Simulation summary

With PET-OMat-S (machine-learned potential), we obtain for Co3Al2GeO8 (Imm2) (ε_[100] = -2.25%, uniaxial) a volume of 10.1 A^3/atom.

With PBEsol, we obtain for berthierite (FeSb2S4) (Pnma) (-0.8% uniaxial strain along [100]) (remark: doubtful) a volume of 18.8 A^3/atom. In experiments on unstrained FeSb2S4 (Pnma), the volume is 21.77 Å³/atom (diffraction).

With PBEsol, we obtain for Zn2Sc3AlO8 (R-3m) (biaxially strained by -1% in the (0001) plane) a volume of 11.1 A^3/atom.

With EAM (force field), we obtain for NiCu3 (Cmmm) a volume of 11.6 A^3/atom.

Calculations on ZrCuHg2 (F-43m) (biaxially strained by +2% in the (001) plane) with PBE yield a volume of 19.4 A^3/atom. Experiment gives unstrained ZrCuHg2 (F-43m) a volume of 21.07 Å³/atom (diffraction).

With PBE+D3(BJ), we obtain for wurtzite MgO (P63mc) a volume of 11.9 A^3/atom. Experimentally, MgO (Fm-3m) has a volume of 9.33 Å³/atom (298 K, diffraction).

Calculations on Mn3Co6Ga2Sn (P-3m1) with MACE-MPA-0 (machine-learned potential) yield a volume of 12.4 A^3/atom.

Calculations on Ga4SnO8 (C2/m) with PBE yield a volume of 12.1 A^3/atom.

With PET-OMat-S (machine-learned potential), we obtain for CsPbCl3 (Amm2) a volume of 36.7 A^3/atom. Experimentally, CsPbCl3 (Pm-3m) has a volume of 35.22 Å³/atom (diffraction).

With PET-OMat-S+D3(BJ) (machine-learned potential), we obtain for YAl7N8 (Cmmm) a volume of 9.0 A^3/atom.

With SevenNet-0 (machine-learned potential), we obtain for CuAlO2 (I-42d) (biaxially strained by +1.6% in the (001) plane) a volume of 11.5 A^3/atom. As measured, unstrained CuAlO2 (R-3m) has a volume of 10.04 Å³/atom (diffraction).

Calculations on LuSiGeTaO8 (I-4m2) with SevenNet-0 (machine-learned potential) yield a volume of 11.5 A^3/atom.

Calculations on AuAlTeSe (Pmm2) (pressure: 8 GPa) with PET-OMAD-S+D3(BJ) (machine-learned potential) yield a volume of 19.8 A^3/atom.

With r2SCAN+D4, we obtain for CsCl-type LaHg (biaxially strained by -1.5% in the (001) plane) a volume of 29.1 A^3/atom. Measurements on unstrained LaHg (Pm-3m) find a volume of 28.25 Å³/atom (diffraction).

Calculations on IrPt2PdSi4 (Pm) (biaxially strained by +2% in the (001) plane) with PBE yield a volume of 15.4 A^3/atom.

With PBE, we obtain for beta-Ge3N4 (P63/m) a volume of 12.7 A^3/atom.

Calculations on Ru3RhCo2Al6 (Cmmm) (biaxially strained by +1.6% in the (001) plane) with r²SCAN yield a volume of 12.9 A^3/atom.

With PBEsol, we obtain for InCrV2O8 (C2/m) (biaxially strained by -2% in the (001) plane) a volume of 12.1 A^3/atom.

Calculations on Sr3Mn8B6 (Fmmm) with PBE yield a volume of 13.2 A^3/atom.

Calculations on rutile TiO2 (P42/mnm) with SCAN yield a volume of 10.4 A^3/atom. In experiments on TiO2 (P42/mnm), the volume is 10.40 Å³/atom (diffraction).

Calculations on Ge3Si2C (I-4m2) with PW91 yield a volume of 18.6 A^3/atom.

With SevenNet-l3i5 (machine-learned potential), we obtain for Ta3NbN4O4 (Cm) a volume of 13.8 A^3/atom.

Calculations on Ba2ZrTiO6 (Pmm2) (ε_[100] = -1.6%, uniaxial) with PET-OMat-S (machine-learned potential) yield a volume of 14.3 A^3/atom.

Calculations on Co2Ni3Si10 (I4/mmm) with r²SCAN yield a volume of 12.7 A^3/atom.

Calculations on IrCu2Al3 (Fmm2) (at 1.5 GPa) with PBEsol yield a volume of 13.5 A^3/atom.

Calculations on stannite Ag2ZnSnS4 (biaxially strained by +0.8% in the (100) plane) with PET-OMAD-S (machine-learned potential) yield a volume of 22.3 A^3/atom.

Calculations on PdNi2 (Immm) with PBEsol yield a volume of 11.9 A^3/atom.

With LAK, we obtain for PbGeSSe (Pmc21) (biaxially strained by -1% in the (010) plane) (remark: doubtful: it relaxed to a cell whose proportions differ from the given one's by over 8%) a volume of 27.5 A^3/atom.

Calculations on wurtzite-derived MgGeN2 (biaxially strained by +1% in the (001) plane) with PET-OMat-S (machine-learned potential) yield a volume of 12.3 A^3/atom.

Calculations on InAuS3 (C2/c) with PET-MAD-S 1.6+D3(BJ) (machine-learned potential) yield a volume of 21.5 A^3/atom.

Calculations on Fe2OS (R3m) with PET-OMat-S (machine-learned potential) (remark: doubtful: it relaxed to a cell whose proportions differ from the given one's by over 8%) yield a volume of 13.9 A^3/atom.

Calculations on BiTiO3 (R3m) with PET-OMat-S (machine-learned potential) yield a volume of 13.0 A^3/atom.